Computed values

We ran GGA-PBEsol on La$_{2}$IrO$_{5}$ [I4/m] (at 7.5 GPa) and found that its V/N is 13.7 Å³/atom. When PbSnZn$_{2}$Te$_{4}$ [C2/m] is calculated with r²SCAN, the V/N is 28.2 Å³/atom. We ran GFN1-xTB (tight binding) on Pb$_{4}$CdTe$_{5}$ [I4/mmm] (+1% biaxial strain in the (001) plane) and found that its V/N is 30.6 Å³/atom. When C$_{2}$H$_{4}$N$_{2}$NiSe$_{4}$ [P2$_{1}$/c] is calculated with rVV10, the V/N is 16.6 Å³/atom. When ZrPdAuIn [F-43m] (-1% biaxial strain in the (111) plane) is calculated with r²SCAN-L, the V/N is 18.7 Å³/atom. We ran vdW-DF2 on 1T-titanium(IV) telluride (+0.5% uniaxial strain along [11-20]) and found that its V/N is 31.4 Å³/atom. As measured, unstrained TiTe2 (P-3m1) has a volume of 26.76 Å³/atom (diffraction). We ran PET-MAD-S 1.6 (machine-learned potential) on Ti$_{3}$Mo$_{5}$ [Cmmm] and found that its V/N is 15.8 Å³/atom. When C4H7BrINTe2 [Cc] is calculated with r²SCAN, the V/N is 16.8 Å³/atom.